Simulation summary

We ran rigid-ion Morse (force field) on CoNiO2 in R-3m, No. 166 (+2.4% biaxial strain in the (11-20) plane) and found that its atomic volume is 9.7 Å³ per atom.
We ran SevenNet-l3i5 (machine-learned potential) on BiAlPAs in Pmm2 (at 0.5 GPa) and found that its atomic volume is 28.0 Å³ per atom.
When Ta3NbC4 in Cmmm (+3% biaxial strain in the (001) plane) is calculated with GGA-PBEsol, the atomic volume is 11.4 Å³ per atom.
As measured, unstrained BPO4 (I-4) has a volume of 10.38 Å³/atom (diffraction). We ran MACE-MPA-0+D3(BJ) (machine-learned potential) on cristobalite-type BPO4 in I-4, No. 82 (-1.6% biaxial strain in the (001) plane) and found that its atomic volume is 10.4 Å³ per atom.
When InBN2 in P-6m2, No. 187 is calculated with LDA, the atomic volume is 14.5 Å³ per atom.
We ran PET-OMat-S (machine-learned potential) on PtNi2GeSi2 in Pmm2, No. 25 (at 4 GPa) and found that its atomic volume is 13.0 Å³ per atom.
When Sr2TiRuO6 in I4/m (+2.4% biaxial strain in the (001) plane) is calculated with SevenNet-0 (machine-learned potential), the atomic volume is 12.7 Å³ per atom.
In the lab, CuAlS2 (I-42d) shows a volume of 18.57 Å³/atom (diffraction). When chalcopyrite CuAlS2 is calculated with MACE-MPA-0 (machine-learned potential), the atomic volume is 18.8 Å³ per atom.
We ran GGA-PBE on La3Ni8B6 in Fmmm, No. 69 and found that its atomic volume is 12.3 Å³ per atom.
When BeCd2S2Se in P3m1, No. 156 is calculated with PET-OMAD-S (machine-learned potential), the atomic volume is 22.1 Å³ per atom.
We ran r²SCAN on Sr2InVS6 in Pmm2, No. 25 (at 4 GPa) and found that its atomic volume is 23.1 Å³ per atom.
When CaPt5 in P6/mmm, No. 191 is calculated with GGA-PBEsol, the atomic volume is 17.9 Å³ per atom.